First-principles data

| Crystal | Symmetry | System | Theory | Remark | Result | expt. |
|---|---|---|---|---|---|---|
| L12 Ni3Fe | Pm-3m, #221 | (111)-oriented surface, slab thickness = 4.1 Å | revPBE | - | work function 4.82 eV | - |
| chalcopyrite CuGaSe2 | - | (110)-oriented surface, slab thickness = 13.8 Å | DFT-r2SCAN | - | electron affinity 4.05 eV | CuGaSe2 (I-42d): electron affinity = 4 eV |
| Bi-I | - | (10-11)-oriented surface, slab thickness = 18.9 Å | DFT-PBE | - | density of states within about 0.2 eV of the Fermi level 0.235 states/eV per atom | - |
| B1 In1 P2 | - | (11-20)-cut slab, film thickness ~7 Å, plane indexed on the ordered lattice, Sb replacing the outermost P atoms | HSE06+D3(BJ) | - | computed band gap 0.99 eV | - |
| defect chalcopyrite CdIn2Se4 | I-4, #82 | - | rSCAN | - | computed band gap 1.41 eV | band gap = 1.3 eV (β, indirect, absorption edge) |
| MgZnSi2As4 | I-4 | - | DFT-PBEsol | - | density 4.127 g/cm³; mean distance to the nearest neighbour 2.404 Å; lattice constant a 5.737 Å; lattice constant c 10.89 Å; mean distance from Zn to its 4 nearest neighbours 2.474 Å; mean distance from Mg to its 4 nearest neighbours 2.572 Å | - |
| O5 Ta2 | Cmmm, #65 | (010)-oriented surface, slab thickness = 19.7 Å | DFT-PBE | - | ionization potential 5.60 eV | - |
| Se4 Sn1 Ti1 | C2/m, #12 | 2D form, N = 3 layers | PBE+D3(BJ) | - | computed band gap 0.00 eV | - |
| Bi3 S2 Sb1 Te4 | Cm, #8 | - | r2SCAN+D3(BJ) | - | volume 31.3 Å³ per atom | - |
| K2PO3F | Pnma | - | DFT-r2SCAN | - | lattice constant a 7.546 Å; lattice constant b 5.930 Å; lattice constant c 10.06 Å; density 2.599 g/cm³; mean distance to the nearest neighbour 1.855 Å; mean distance from K to its 7 nearest neighbours 2.835 Å | a = 7.543, b = 5.953, c = 10.16 Å (Structure determination, on the paper's own axes) |
| Al1 Ga1 Mg1 Se4 | I-4, #82 | neutral Se-on-Mg antisite defect (SeMg), 35-atom simulation cell | DFT-PBEsol | - | mean outward shift of the defect site's first shell of neighbours 0.117 Å; largest shift of a host atom 0.278 Å | - |
| tetragonal BaTiO3 | P4mm | - | DFT-r2SCAN | - | computed band gap 2.23 eV | band gap = 3.3 eV (tetragonal) |
| Cu1 S2 Sb1 | Pnma, #62 | P substituting for S (PS) (3-fold site), 1 in every 16 substituted | DFT-PBE | doubtful | net spin moment of the cell 0.000 μB; largest spin moment on one atom 0.000 μB | - |
| Mn2 Sn1 W1 | Fm-3m, #225 | (110)-oriented surface, slab thickness = 6.5 Å | DFT-r2SCAN | doubtful | density of states within about 0.2 eV of the Fermi level 1.287 states/eV per atom | - |
| Al12Sb3PAs8 | Cm | - | DFT-PBE | - | density 3.677 g/cm³; mean distance to the nearest neighbour 2.488 Å; lattice constant a 13.68 Å; lattice constant b 12.39 Å; lattice constant c 7.139 Å; β of the conventional cell 100.1 ° | - |
| TaGe2 | P6222 | (0001) surface, 9.0 Å film | DFT-PBEsol | - | density of states within about 0.2 eV of the Fermi level 0.682 states/eV per atom | - |
| Ag1 Ba2 Cu2 Na1 O4 | P-1, #2 | Zn substituting for Cu (ZnCu) (6-fold site), 1 in every 6 substituted | DFT-PBE | - | lattice constant a 5.550 Å; lattice constant b 6.403 Å; lattice constant c 6.962 Å; mean distance from the doped site to its 2 nearest neighbours 1.820 Å; change in volume per atom 2.450 % | - |
| Ga1 Nb1 O4 | C2/m, #12 | (110)-oriented surface, slab thickness = 10.8 Å | DFT-PBEsol | - | mean distance to the nearest neighbour 1.866 Å; distance between the film's outermost nuclei 9.839 Å; shortest distance between two atoms 1.800 Å | - |
| Ge7 K1 Na1 | P3m1, #156 | (11-20)-oriented surface, slab thickness = 6.3 Å | DFT (LDA) | - | work function 2.75 eV | - |
| Ga1 In3 S1 Se3 | Pm, #6 | 2D form, N = 2 layers | PBE+D3(BJ) | - | electron affinity 4.59 eV | - |
| Cd3 Hg2 S4 Se1 | R3m, #160 | (11-20)-oriented surface, slab thickness = 6.4 Å | DFT-PBE | - | mean distance to the nearest neighbour 2.525 Å; distance between the film's outermost nuclei 4.763 Å; shortest distance between two atoms 2.478 Å | - |
| TiSi2-type TiGe2 | - | (100)-oriented surface, slab thickness = 6.2 Å | DFT-r2SCAN | doubtful: it includes the strain energy of another functional's geometry | surface energy 1.63 J/m² | - |
| S4 Sn1 Zr1 | P2/m, #10 | 2D form, 1 monolayer | r2SCAN+D3(BJ) | - | ionization potential 6.92 eV | - |
| hcp Cu | P63/mmc | (0001) surface, 6.2 Å film | DFT-PBEsol | doubtful | density of states within about 0.2 eV of the Fermi level 0.357 states/eV per atom | - |